Calculated properties

[HSE06@PBE] monoclinic InGaO3 (C2/m), -0.5% uniaxial strain along [010]: theoretical Eg (direct) = 3.459 eV [expt.: unstrained InGaO3 (β-Ga2O3 type, C2/m): band gap 3.3 eV (approximate)]
[r2SCAN+D3(BJ)] TaMo2ReS8 (Pmm2, orthorhombic): effective mass of electrons = 0.68 m_e
[GGA-PBE] WO2, free-standing 2D crystal: ionisation energy = 6.34 eV
[GGA-PBE] orthorhombic ZnGeN2: theoretical energy gap = 1.68 eV [expt.: band gap 3.2 eV (powder, diffuse reflectance at room temperature)]
[PET-OMat-S (machine-learned potential)] rock-salt NaCl (Fm-3m), at 2 GPa: V/N = 21.5 Å³ per atom [expt.: NaCl (Fm-3m) at ambient pressure: volume 22.19 Å³/atom (diffraction)]
[HSE] Ge3C5 (P-43m, cubic): theoretical Eg (direct) = 2.475 eV
[GGA-PBEsol] SnWO5 (Amm2, orthorhombic), -1% biaxial strain in the (010) plane: V/N = 13.8 Å³ per atom
[r²SCAN] ordered Nb0.5Ta0.5C (P4/mmm, tetragonal), on the lattice of VTaC2: frequency of the lowest Γ-point optical mode (negative values denote imaginary frequencies) = 200.7 cm⁻¹
[SevenNet-l3i5 (machine-learned potential)] Ge3Sb2S3Te3 (Cm): V/N = 28.6 Å³ per atom
[GGA-PBEsol] ordered AgBr0.75Cl0.25 (Pm-3m, cubic) (remark: without LO-TO splitting): ω_max(Γ) = 146 cm⁻¹
[r²SCAN] MgGeO2 (P3m1, trigonal): theoretical Eg (direct) = 1.948 eV
[GFN1-xTB (tight binding)] Ti4CN3 (Pmmm, orthorhombic), at 3 GPa: V/N = 9.3 Å³ per atom
[PBE0] wurtzite CuI: theoretical energy gap = 2.90 eV [expt.: CuI (zincblende, F-43m): band gap 3.1 eV]
[PET-OMat-S (machine-learned potential)] Ga3PAsSb (Cm, monoclinic): frequency of the lowest Γ-point optical mode (negative values denote imaginary frequencies) = 64.49 cm⁻¹
[HSE06@PBE] Ga3AlAs4 (I-42m), +1.5% biaxial strain in the (100) plane, other dimensions held: theoretical energy gap = 1.28 eV [expt.: Ga0.75Al0.25As (alloy, F-43m): band gap 1.81 eV (film, 300 K, direct, reflectivity)]
[GGA-PBEsol] MnWPAs (P3m1, trigonal) (remark: not the ground state): formation energy per atom = -0.31 eV atom⁻¹
[PET-OMat-S (machine-learned potential)] L10 FeNi (P4/mmm, tetragonal), -2% uniaxial strain along [110]: E(ε) − E(0) = 1.470 meV atom⁻¹, σ (uniaxial, tension positive) = -2.066 GPa
[optB88-vdW] CdI2-type HfS2: frequency of the lowest Γ-point optical mode (negative values denote imaginary frequencies) = 146.5 cm⁻¹
[r²SCAN] TaVO5 (Pnma, orthorhombic), -3.6% biaxial strain in the (001) plane: V/N = 16.0 Å³ per atom [expt.: unstrained TaVO5 (Pnma): volume 16.19 Å³/atom (diffraction)]
[CHGNet 0.3.0 (machine-learned potential)] thortveitite-type Mg2As2O7, +0.8% uniaxial strain along [100]: E(ε) − E(0) = 0.129 meV atom⁻¹, σ (uniaxial, tension positive) = 0.477 GPa
[r²SCAN] ordered Sn0.25Si0.75O2 (Pmm2, orthorhombic): V/N = 8.9 Å³ per atom
[GGA-PBE] Pt4SSe4Te3 (P3m1, trigonal), +0.75% biaxial strain in the (0001) plane (remark: doubtful: the average over energy may be far from the value at the Fermi level itself, and can even change the other way): electronic DOS in a window of about ±0.4 eV centered on the Fermi energy = 0.313 states/eV per atom
[HSE06@PBE] perovskite CsCdF3: theoretical Eg (direct) = 6.759 eV
[r²SCAN] Bi2SbNi3O9 (C2/m): net magnetization = 0.33 μB per atom